DFT results

formula; symmetry; case; expt.; method; remark; result
triclinic C6H2B2Cl2O4; P-1, no. 2; at 2 gigapascals; C6H2B2Cl2O4 (P-1): a = 4.411, b = 6.761, c = 7.515 Å (100 K, diffraction, on the paper's own axes); HSE06+D3; -; "a-axis length 4.236 angstrom; unit-cell parameter b 6.598 angstrom; lattice parameter c 7.282 angstrom; density 2.038 g/cm3; average nearest-neighbor distance ⟨dNN⟩ 1.342 angstrom"
tetragonal MnPd5As; P4/mmm, no. 123; -2% biaxial strain parallel to (001); -; DFT (PBEsol); not the ground state; "a-axis length 3.854 angstrom; lattice parameter c 7.029 angstrom; density 10.53 g/cm3; average nearest-neighbor distance ⟨dNN⟩ 2.544 angstrom; minimum first-shell distance around Pd 2.471 angstrom; maximum first-shell bond length around palladium 3.093 angstrom"
trigonal MgPbSnTe3; P3m1, no. 156; uniaxially strained by +1.5% along [0001]; -; HSE06 hybrid DFT; -; "a-axis length 4.417 angstrom; lattice parameter c 11.06 angstrom; density 6.515 g/cm3; average nearest-neighbor distance ⟨dNN⟩ 3.100 angstrom; minimum first-shell distance around Pb 3.219 angstrom; maximum first-shell bond length around lead 3.281 angstrom"
Y3Au2Ag3; P-62m; +1% uniaxial strain along [11-20]; -; r2SCAN meta-GGA; -; "a-axis length 7.464 angstrom; lattice parameter c 3.744 angstrom; density 8.989 g/cm3; average nearest-neighbor distance ⟨dNN⟩ 2.940 angstrom; minimum first-shell distance around Y 2.954 angstrom; maximum first-shell bond length around yttrium 3.401 angstrom"
monoclinic Cu2HgPbSe2Te2; C2, no. 5; uniaxially strained by -2% along [001]; -; r2SCAN meta-GGA; -; "a-axis length 13.62 angstrom; unit-cell parameter b 6.149 angstrom; lattice parameter c 5.975 angstrom; density 6.991 g/cm3; average nearest-neighbor distance ⟨dNN⟩ 2.532 angstrom; minimum first-shell distance around Te 2.581 angstrom"
urea phase IV (CH4N2O); -; -; -; rVV10; -; "a-axis length 4.122 angstrom; unit-cell parameter b 6.898 angstrom; lattice parameter c 4.718 angstrom; density 1.487 g/cm3; average nearest-neighbor distance ⟨dNN⟩ 1.084 angstrom; minimum first-shell distance around O 1.273 angstrom"
In2Ga4Te5Se; Cm; -; -; HSE06+D3; -; "a-axis length 17.87 angstrom; unit-cell parameter b 4.111 angstrom; lattice parameter c 10.67 angstrom; density 5.355 g/cm3; average nearest-neighbor distance ⟨dNN⟩ 2.607 angstrom; conventional unit-cell parameter β 104.2 deg"
tetragonal Y4SnSiS2; I-4m2, no. 119; -; -; DFT (PBEsol); -; "a-axis length 5.746 angstrom; lattice parameter c 11.41 angstrom; density 4.995 g/cm3; average nearest-neighbor distance ⟨dNN⟩ 2.804 angstrom"
monoclinic SbAs3Te6; P2_1/m, no. 11; +3.6% biaxial strain parallel to (001); -; HSE06 hybrid DFT; -; "a-axis length 12.29 angstrom; unit-cell parameter b 4.219 angstrom; lattice parameter c 13.34 angstrom; density 5.646 g/cm3; average nearest-neighbor distance ⟨dNN⟩ 2.721 angstrom; minimum first-shell distance around Te 2.596 angstrom"
triclinic C14H10N4O4; P-1, no. 2; -; a = 3.684, b = 7.582, c = 12.451 Å (single crystal, 298 K, single-crystal X-ray diffraction, on the paper's own axes); r²SCAN+D3(BJ); -; "a-axis length 3.629 angstrom; unit-cell parameter b 7.535 angstrom; lattice parameter c 12.23 angstrom; density 1.530 g/cm3; average nearest-neighbor distance ⟨dNN⟩ 1.139 angstrom; minimum first-shell distance around C 1.080 angstrom"
hexagonal SbSeCl; P6_3mc, no. 186; -; -; HSE06+D3; -; "a-axis length 3.973 angstrom; lattice parameter c 12.54 angstrom; density 4.573 g/cm3; average nearest-neighbor distance ⟨dNN⟩ 2.790 angstrom"
tetragonal PdLi8; I4/mmm, no. 139; -; -; r2SCAN meta-GGA; doubtful; "a-axis length 8.810 angstrom; lattice parameter c 4.023 angstrom; average nearest-neighbor distance ⟨dNN⟩ 2.732 angstrom"
triclinic manganese hexafluorotitanate; P-1, no. 2; -; -; DFT (PBEsol); doubtful; "a-axis length 5.425 angstrom; unit-cell parameter b 5.426 angstrom"
cubic Laves phase HfFe2; -; -; a = 7.02 Å; r2SCAN meta-GGA; -; "a-axis length 7.033 angstrom; density 11.08 g/cm3; average nearest-neighbor distance ⟨dNN⟩ 2.629 angstrom"
CoNi5O8; F-43m; +1% biaxial strain in the (111) plane; -; DFT (PBEsol); doubtful; "a-axis length 8.064 angstrom; density 6.086 g/cm3; average nearest-neighbor distance ⟨dNN⟩ 1.891 angstrom; minimum first-shell distance around Ni 1.876 angstrom; maximum first-shell bond length around nickel 1.954 angstrom; lattice strain perpendicular to the (111) planes -1.055 %"
orthorhombic LaNiSn2; Cmcm, no. 63; -; -; r2SCAN meta-GGA; -; "a-axis length 4.530 angstrom; unit-cell parameter b 18.30 angstrom; lattice parameter c 4.548 angstrom; density 7.664 g/cm3; average nearest-neighbor distance ⟨dNN⟩ 2.739 angstrom"
C11H12FIN4O3; P1; -; a = 5.26, b = 7.157, c = 9.013 Å (single crystal, 293 K, single-crystal X-ray diffraction, on the paper's own axes); r²SCAN+D3(BJ); doubtful: two programs disagree under rVV10; a-axis length 5.519 angstrom
monoclinic HfPt2Se6; C2/m, no. 12; -; -; r²SCAN+rVV10; -; "a-axis length 12.36 angstrom; unit-cell parameter b 3.718 angstrom; lattice parameter c 10.34 angstrom; density 8.184 g/cm3; average nearest-neighbor distance ⟨dNN⟩ 2.535 angstrom; conventional unit-cell parameter β 117.1 deg"
trigonal Mo2SSe3; P3m1, no. 156; -1.5% biaxial strain parallel to (0001); -; r²SCAN+D3(BJ); -; "a-axis length 3.219 angstrom; lattice parameter c 12.91 angstrom; density 6.606 g/cm3; average nearest-neighbor distance ⟨dNN⟩ 2.476 angstrom; minimum first-shell distance around Mo 2.404 angstrom; maximum first-shell bond length around molybdenum 2.518 angstrom"
monoclinic Ag2AuGaF6; C2/m, no. 12; -; -; DFT (PBEsol); -; "a-axis length 6.977 angstrom; unit-cell parameter b 8.516 angstrom; lattice parameter c 5.022 angstrom; density 7.095 g/cm3; conventional unit-cell parameter β 110.7 deg"
orthorhombic Ca2LaPt2PdGa3; Amm2, no. 38; at 6 gigapascals; -; r2SCAN meta-GGA; doubtful: the k-mesh, or the interpolation on it, may be too coarse; "a-axis length 4.064 angstrom; unit-cell parameter b 12.19 angstrom; lattice parameter c 6.999 angstrom"
orthorhombic RhAuCu4; Pmmm, no. 47; -1.5% biaxial strain parallel to (001); -; r2SCAN meta-GGA; -; "a-axis length 2.721 angstrom; unit-cell parameter b 3.340 angstrom; lattice parameter c 8.511 angstrom; density 11.89 g/cm3; average nearest-neighbor distance ⟨dNN⟩ 2.541 angstrom; minimum first-shell distance around Au 2.672 angstrom"
orthorhombic IrGa2O6; Pnnm, no. 58; uniaxially strained by +1% along [100]; -; r2SCAN meta-GGA; -; "a-axis length 4.546 angstrom; unit-cell parameter b 5.158 angstrom; lattice parameter c 8.333 angstrom; density 7.269 g/cm3; average nearest-neighbor distance ⟨dNN⟩ 1.933 angstrom; minimum first-shell distance around Ir 1.926 angstrom"
monoclinic AgSbS16F6; C2/c, no. 15; at 0.5 gigapascals; AgSbS16F6 (C2/c): a = 17.535, b = 7.846, c = 15.675 Å (single crystal, single-crystal X-ray diffraction, on the paper's own axes); r²SCAN+D3(BJ); -; "a-axis length 17.05 angstrom; unit-cell parameter b 7.745 angstrom; lattice parameter c 15.40 angstrom; density 2.864 g/cm3; average nearest-neighbor distance ⟨dNN⟩ 2.031 angstrom; minimum first-shell distance around Sb 1.891 angstrom"
monoclinic Hf2Zr2RuRh3; Pm, no. 6; 40% unlike-species pairs, Amm2 ordering; -; r2SCAN meta-GGA; -; "a-axis length 3.257 angstrom; unit-cell parameter b 4.436 angstrom; lattice parameter c 9.916 angstrom; density 11.15 g/cm3; average nearest-neighbor distance ⟨dNN⟩ 2.702 angstrom"
hexagonal indium(I) selenide; P6_3/mmc, no. 194; -; In2Se (phase not stated): density = 6.17 g/cm³; r2SCAN meta-GGA; -; "a-axis length 4.147 angstrom; lattice parameter c 11.30 angstrom; density 6.091 g/cm3; average nearest-neighbor distance ⟨dNN⟩ 2.978 angstrom"
tetragonal TbCuAs2; P4/nmm, no. 129; -0.75% biaxial strain parallel to (001); unstrained TbCuAs2 (ZrCuSi2 type, P4/nmm): a = 3.882, c = 9.867 Å (11 K, high-resolution neutron powder diffraction); DFT (PBEsol); -; "a-axis length 3.852 angstrom; lattice parameter c 9.585 angstrom; density 8.693 g/cm3; average nearest-neighbor distance ⟨dNN⟩ 2.639 angstrom; minimum first-shell distance around Tb 2.892 angstrom; maximum first-shell bond length around terbium 3.170 angstrom"
monoclinic PdTe5; C2/m, no. 12; +1% biaxial strain parallel to (001); -; r2SCAN meta-GGA; -; "a-axis length 8.051 angstrom; unit-cell parameter b 4.146 angstrom; lattice parameter c 10.88 angstrom; density 6.816 g/cm3; average nearest-neighbor distance ⟨dNN⟩ 2.812 angstrom; minimum first-shell distance around Te 2.695 angstrom"
ε-dititanium nitride; P4_2/mnm, no. 136; -; a = 4.945, c = 3.034 Å (rutile), density = 4.91 g/cm³ (X-ray density); r2SCAN meta-GGA; -; "a-axis length 4.935 angstrom; lattice parameter c 3.023 angstrom; density 4.951 g/cm3; average nearest-neighbor distance ⟨dNN⟩ 2.072 angstrom"
C4H21NO6; P21/m; at 2 GPa; C4H21NO6 (P21/m): a = 7.861, b = 8.145, c = 8.684 Å (single crystal, 190 K, single-crystal X-ray diffraction, on the paper's own axes); r²SCAN+D3(BJ); doubtful: two programs disagree under rVV10; "a-axis length 7.038 angstrom; unit-cell parameter b 7.718 angstrom; volume change -9.848 %"
rhombohedral NaLuAg2Cl6; R3, no. 146; at 6 gigapascals; -; DFT (PBEsol); -; "a-axis length 6.416 angstrom; lattice parameter c 17.81 angstrom; density 4.916 g/cm3; average nearest-neighbor distance ⟨dNN⟩ 2.537 angstrom; avg. NN distance at the Lu site (6 neighbors) 2.532 angstrom"
orthorhombic Fe2AlB2; Cmmm, no. 65; uniaxially strained by +3.6% along [100]; Fe2AlB2 (Cmmm): a = 2.917, b = 11.033, c = 2.866 Å (single crystal, 293 K, single-crystal X-ray diffraction, on the paper's own axes); r2SCAN meta-GGA; -; "a-axis length 2.996 angstrom; unit-cell parameter b 10.85 angstrom; lattice parameter c 2.839 angstrom; density 5.767 g/cm3; average nearest-neighbor distance ⟨dNN⟩ 2.009 angstrom; minimum first-shell distance around B 1.770 angstrom"